Crystal  Symmetry  Case  measured  Method  Remark  Result
monoclinic GeSiN$_2$O  #8  -1.5% biaxial (001) strain at constant perpendicular cell length  -  PBEsol  doubtful  hole effective mass (harmonic mean over directions) 3.617 m₀
rhombohedral CoNiO$_2$ (cobalt nickel oxide)  #166  -  -  PBEsol  -  magnetic moment 0.25 μB/atom
ZrGa2-type TiAl$_2$  -  ε$_{biax}$ = -3.6% in the (001) plane  TiAl2 (Cmmm): a = 3.959, b = 12.094 Å (diffraction, on the paper's own axes); unstrained TiAl2 (I41/amd): density = 3.512 g/cm³ (X-ray density)  PBE  -  unit cell dimension a 3.792 angstrom; length of lattice vector b 11.72 angstrom; lattice constant c 4.112 angstrom; calculated density 3.702 g cm⁻³; mean distance to the closest neighbouring atom 2.665 angstrom; shortest Ti–neighbor distance in the first coordination shell 2.649 angstrom
FePtPdNi  Pmmm  -1.2% biaxial strain in the (010) plane  -  PBE  -  first-shell Pd bond distance (max.) 2.730 angstrom; ε$_⊥$ (normal to the (010) plane) 1.345 %
tin monoxide (SnO)  -  2D sheet, in-plane ε$_{xx}$ = ε$_{yy}$ = +2%  -  PBEsol  -  E$_{strain}$ 5.904 meV/atom; average in-plane stress (tensile positive) 1.411 N/m
trigonal Ti$_3$AlN$_4$ (titanium aluminum nitride)  #156  -  -  PET-OMAD-S (machine-learned potential)  -  Voigt–Reuss–Hill shear modulus 78.35 GPa; polycrystalline Young's modulus (Hill) 208.1 GPa; elastic constant C$_{11}$ 322.2 GPa; elastic constant C$_{12}$ 135.1 GPa; elastic constant C$_{13}$ 159.4 GPa; elastic constant C$_{33}$ 265.9 GPa
trigonal Ag-Pt-Cu compound AgPtCu  #156  -  -  PET-OMat-S (machine-learned potential)  -  formation enthalpy -0.05 eV/atom
trigonal Cu$_2$CdSnO$_4$ (copper cadmium tin oxide)  #164  -  -  MACE-MPA-0 (machine-learned potential)  -  Voigt–Reuss–Hill shear modulus 25.06 GPa; polycrystalline Young's modulus (Hill) 69.35 GPa; elastic constant C$_{11}$ 130.3 GPa; elastic constant C$_{12}$ 58.37 GPa; elastic constant C$_{13}$ 83.04 GPa; elastic constant C$_{33}$ 235.2 GPa